Calculated properties

| Formula | Symmetry | System | Method | Remark | Volume per atom [A^3/atom] | expt. |
|---|---|---|---|---|---|---|
| cubic ordered Mg0.5Zn0.5In2O4 | F-43m | (001) in-plane biaxial strain of -2% | DFT (PBE) | - | 13.0 | - |
| tetragonal ordered Li3OCl0.5Br0.5 | P4/mmm | - | SevenNet-0 (machine-learned potential) | - | 12.3 | - |
| orthorhombic La2PdCoSi4 | Amm2 | pressure: 8 GPa | MACE-MPA-0 (machine-learned potential) | - | 17.6 | - |
| orthorhombic SnSi3CGe3 | Pmm2 | - | DFT (PBE) | - | 20.0 | - |
| MgCdZn2O4 | Pm | +1.6% biaxial strain in the (001) plane | SevenNet-l3i5 (machine-learned potential) | - | 13.6 | - |
| trigonal ordered HfS1.5Se0.5 | P3m1 | - | optB88-vdW | - | 23.3 | - |
| cubic Ta | Im-3m | (110) in-plane biaxial strain of +3% | TPSS | - | 18.5 | unstrained Ta (Im-3m): volume = 18.06 Å³/atom (diffraction) |
| tetragonal ordered Ge0.3Si0.7 | I-4m2 | - | PET-OMat-S (machine-learned potential) | - | 21.3 | - |
| bronze-phase TiO2 | - | pressure: 4 GPa | Buckingham (force field) | - | 11.7 | TiO2 (P42/mnm) at ambient pressure: volume = 10.41 Å³/atom (diffraction) |
| orthorhombic InSbPAs | Pmm2 | (010) in-plane biaxial strain of +1.5% | DFT (PBEsol) | - | 22.9 | - |
| rhombohedral Bi2Se3 | R-3m | - | r2SCAN+rVV10 | - | 29.1 | volume = 28.38 Å³/atom (diffraction) |
| AlTaO4 | Cmc21 | -0.75% biaxial strain in the (001) plane | PET-OMat-S (machine-learned potential) | - | 12.2 | unstrained AlTaO4 (C2/m): volume = 11.73 Å³/atom (diffraction) |
| orthorhombic ordered BaZr0.5Ti0.5O3 | Pmm2 | +1.5% uniaxial deformation along [001] | PET-MAD-S 1.6 (machine-learned potential) | - | 14.1 | - |
| GeSiO4 | P21 | at 6 GPa | rigid-ion Morse (force field) | - | 12.2 | - |
| Hf2ZrS6 | P-3m1 | - | PBE+D3(BJ) | - | 21.6 | - |
| monoclinic YSc6AlN8 | Pm | - | SevenNet-l3i5 (machine-learned potential) | - | 11.7 | - |
| rhombohedral Sm2TiAlO6 | R-3 | - | DFT (PBE) | - | 11.4 | - |
| orthorhombic InB2P3 | Imm2 | - | MACE-MPA-0 (machine-learned potential) | - | 15.3 | - |
| tetragonal MnFeCo2 | P4mm | -0.5% uniaxial deformation along [100] | MEAM (force field) | - | 11.5 | - |
| monoclinic Fe7Co | P2/m | (100) in-plane biaxial strain of +0.8% | MEAM (force field) | - | 11.8 | - |
| cubic ScAs | F-43m | - | DFT (PBEsol) | - | 27.5 | ScAs (Fm-3m): volume = 20.39 Å³/atom (diffraction) |
| SnZrNb2S8 | P3m1 | +1.6% biaxial strain in the (0001) plane | GFN1-xTB (tight binding) | doubtful: it relaxed to a cell whose proportions differ from the given one's by over 8% | 18.0 | - |
| monoclinic CaBAs | C2/m | (001) in-plane biaxial strain of -2.4% | r2SCAN meta-GGA | - | 21.2 | - |
| tetragonal SnCSi6 | P-42m | +2.25% uniaxial deformation along [001] | DFT-LDA | - | 18.5 | - |
| CdZn3S2Se2 | P3m1 | -2.4% biaxial strain in the (0001) plane | DFT (PBE) | - | 22.5 | - |
| monoclinic ScTaO4 | C2/c | - | DFT (PBEsol) | - | 10.9 | - |
| PtAl2 | I4/mcm | - | r2SCAN meta-GGA | - | 16.1 | PtAl2 (Fm-3m): volume = 17.20 Å³/atom (diffraction) |
| Sc7InN8 | C2/m | -0.5% biaxial strain in the (010) plane | r2SCAN+D3(BJ)-ATM | - | 11.4 | - |
| monoclinic VCo2NiSi2 | P21/m | -0.5% uniaxial deformation along [001] | DFT (PBEsol) | - | 11.2 | - |
| TiTa2NbO8 | Cmmm | - | DFT (PBE) | - | 11.8 | - |
| monoclinic HfTaMoC3 | C2/m | - | PET-MAD-S 1.6 (machine-learned potential) | - | 11.2 | - |
| hexagonal SnO2 | P6222 | - | MACE-MPA-0 (machine-learned potential) | - | 23.0 | SnO2 (P42/mnm): volume = 11.91 Å³/atom (diffraction) |